P_S (3-fold site) in a sheet of Bi2S3 (16.7% P) was studied in PBEsol, where its thickness between the outermost atoms equals 6.739 Å, its average distance from the dopant site to its 3 nearest neighbors equals 2.696 Å and its per-atom area change ΔA/A0 equals -1.460 %.

The (100) surface of Pt2GeSi (Pmma) (4.9 Å film) was studied in PBEsol, where its work function Φ equals 5.01 eV.

ordered PbS0.5Se0.5 (11-20) (No. 156) (10.4 Å film) was studied in HSE06, where its calculated Eg (direct) equals 0.940 eV. As measured, bulk PbS0.5Se0.5 (alloy, Fm-3m) has a band gap of 0.33 eV (300 K).

Within PBE+D3(BJ), InAl2PAs2 (100) (No. 44) (4.1 Å film) is found to have an electron affinity χ of 3.74 eV.

Within PET-OMat-S (machine-learned potential), V_Ni[0] (site 1 of 2) in IrPtNi2Si4 (No. 6) (32-atom cell, from the pure elements) is found to have an energy of formation of 2.03 eV.

Within PBEsol, V_N[0] (site 1 of 8) in ordered Sn0.5GeSi1.5N4 (No. 6) (28-atom cell) is found to have a net spin magnetic moment per cell of 0.957 Bohr magnetons and a largest single-site spin moment (m_max) of 0.202 Bohr magnetons.

ordered Ga0.5Al0.5Sb0.5As0.5 (No. 24) was studied in PET-OMAD-S (machine-learned potential), where its enthalpy of formation equals -0.23 eV/atom.

The (100) surface of rutile GeO2 (P42/mnm) (11.1 Å film) was studied in RPBE, where its ionization energy equals 8.27 eV.

A slab cut parallel to the (10-10) plane of NiAs (about 9 Å thick) was studied in LDA, where its average DOS within approximately ±0.2 eV of the Fermi level equals 0.675 states/eV per atom.

The (11-20) surface of InGa2SbAs2 (P3m1) (4.3 Å film) was studied in PBE, where its surface energy equals 0.36 J m⁻².

Co2NiSi6 (100) (No. 71) (5.6 Å film) was studied in PBEsol, where its surface energy equals 1.90 J m⁻².

P_As (site 1 of 2) in Al4NAs2Sb (No. 25) (1 in 8) was studied in r2SCAN, where its average DOS within approximately ±0.4 eV of the Fermi level equals 0.061 states/eV per atom.